First-principles data

| crystal | symmetry | system | theory | remark | result | experimental value |
|---|---|---|---|---|---|---|
| CuGaBr4 | C2/m | - | SevenNet-l3i5+D3(BJ) (machine-learned potential) | - | average volume per atom 25.0 Å³ per atom | - |
| Cd3Br4Cl2 | P-1 | -3.6% biaxial strain in the (100) plane, other dimensions held | rev-vdW-DF2 | doubtful | direction-averaged hole mass mh (harmonic mean) 1.065 m0 | - |
| BaPbLaPO6 | F-43m | +2% biaxial strain in the (001) plane | GGA-PBEsol | - | energy relative to the unstrained structure 9.118 meV atom⁻¹; mean in-plane stress (negative in compression) 5.475 GPa | - |
| In2Ga2N3As | P3m1 | at 3 GPa | r²SCAN+D3(BJ) | - | average volume per atom 15.5 Å³ per atom | - |
| BaAg2SnS4 | I222 | +2.25% shear strain between [100] and [010] | GGA-PBE | - | effective mass of electrons 0.33 m0 | - |
| YGa5N6 | P-3m1 | - | WC | - | effective mass of electrons 0.24 m0 | - |
| SnGe2SiO8 | C2/m | -1% biaxial strain in the (001) plane | HSE06@PBE | - | calculated direct band gap 4.019 eV | - |
| zinc-blende BP | F-43m | - | SevenNet-l3i5 (machine-learned potential) | without LO-TO splitting | ω_max(Γ) 600 cm⁻¹ | highest zone-centre phonon = 794 cm⁻¹ (zinc blende, 300 K, Raman scattering) |
| CsKClI | R3m | - | r²SCAN | - | direction-averaged hole mass mh (harmonic mean) 1.638 m0 | - |
| HgZn4S5 | R3m | - | Stillinger-Weber (force field) | - | average volume per atom 20.8 Å³ per atom | - |
| Zn2HfSnO6 | R3 | - | HSE06@PBE | - | calculated bandgap energy 4.29 eV | - |
| Na4MnN2S | P4/mmm | - | GGA-PBEsol | - | heat of formation -0.31 eV per atom | - |
| GaAlNAs | Pmm2 | -0.75% uniaxial strain along [100] | r²SCAN | - | electronic density of states near the Fermi level (within about 0.2 eV) 0.094 states/eV per atom; energy relative to the unstrained structure 0.467 meV atom⁻¹; σ_uniaxial (tensile > 0) -1.085 GPa | - |
| In2B2N3P | Amm2 | - | GGA-PBEsol | - | density 5.452 g cm⁻³; nearest-neighbor distance averaged over all atoms 1.778 angstrom; a-axis length 2.974 angstrom; lattice parameter b 5.233 angstrom; c 12.69 angstrom; average nearest-neighbor distance at the 4-coordinate In site 2.451 angstrom | - |
| 2H-WSSe | P63mc | - | rev-vdW-DF2 | - | average volume per atom 19.4 Å³ per atom | - |
| Ba2TiNbO6 | P4/mmm | - | SevenNet-l3i5 (machine-learned potential) | - | average volume per atom 13.8 Å³ per atom | - |
| Ni3Al4 | C2/m | -0.5% uniaxial strain along [001] | DFT-LDA | - | electronic density of states near the Fermi level (within about 0.2 eV) 0.480 states/eV per atom | - |
| Zr2Nb3N5 | R-3m | - | PET-MAD-S 1.6 (machine-learned potential) | without LO-TO splitting | ω_max(Γ) 502 cm⁻¹ | - |
| L11 NiCu | - | - | GGA-PBEsol | - | electronic density of states near the Fermi level (within about 0.2 eV) 0.863 states/eV per atom; average Fermi velocity 3.463 10⁵ m/s | - |
| LaPb2 | P6/mmm | - | GGA-PBEsol | - | electronic density of states near the Fermi level (within about 0.2 eV) 0.727 states/eV per atom | - |
| Bi5SbSe4Te5 | P3m1 | - | PBE+D3(BJ) | - | average volume per atom 30.7 Å³ per atom | - |
| PtNiAu2 | P2/m | - | MACE-MPA-0 (machine-learned potential) | - | incompressibility 172 GPa | - |
| Zn2SeTe | P3m1 | -1.5% biaxial strain in the (11-20) plane | GGA-PBEsol | - | perpendicular strain ε⊥ along the (11-20) normal 1.310 % | - |
| CdHg4S5 | R3m | - | MACE-MPA-0 (machine-learned potential) | - | G_VRH 15.13 GPa; VRH Young's modulus 41.13 GPa; elastic stiffness coefficient c11 70.83 GPa; elastic stiffness coefficient c12 42.31 GPa; elastic stiffness coefficient c13 33.06 GPa; elastic stiffness coefficient c33 81.23 GPa | - |
| CdS | F-43m | on the lattice of CdSe | GW (G0W0@PBE) | - | calculated direct band gap 1.576 eV | unstrained CdS (P63mc): band gap = 2.42 eV (bulk) |
| MnP-type PdGe | - | - | TPSS | doubtful: it includes the strain energy of another functional's geometry | heat of formation -0.47 eV per atom | - |
| Sn2Ge2SSe3 | - | sheet, +1% biaxial strain in its plane | rVV10 | - | calculated direct band gap 1.078 eV | - |
| BaSrF4 | P4/nmm | +1% biaxial strain in the (001) plane, other dimensions held | SevenNet-0 (machine-learned potential) | - | energy relative to the unstrained structure 1.710 meV atom⁻¹; mean in-plane stress (negative in compression) 1.430 GPa | - |
| SrPbFe4O6 | Cmmm | - | GGA-PBE | - | heat of formation -1.24 eV per atom | - |
| FeCoPtNi | Pmmm | -2% biaxial strain in the (001) plane | EAM (force field) | - | energy relative to the unstrained structure 4.263 meV atom⁻¹; mean in-plane stress (negative in compression) -3.127 GPa | - |
| W3MoSe8 | Imm2 | -2.25% biaxial strain in the (010) plane | PBE+D3(BJ) | - | average volume per atom 19.1 Å³ per atom | - |
| MoAg | P4/mmm | +1.2% biaxial strain in the (001) plane | DFT-LDA | doubtful | energy relative to the unstrained structure 5.427 meV atom⁻¹ | - |